DFT results

compound & symmetry & system & method & a-axis lattice constant [Å] & b lattice parameter [Å] & cell parameter along the c axis [Å] & calculated density [g/cc] & avg. NN distance r$_{NN}$ [Å] & minimum distance from S to its nearest neighbors [Å] & lab value \\
\hline
barium yttrium silver sulfide Ba$_2$YAg$_5$S$_6$ & C2/m, no. 12 & (010) biaxial strain, ε = +0.5% & PBEsol & 13.77 & 4.117 & 11.02 & 5.840 & 2.598 & 2.377 & Ba2YAg5S6 (C2/m): a = 14.02, b = 4.18, c = 11.28 Å (295 K, Weissenberg X-ray photography, on the paper's own axes) \\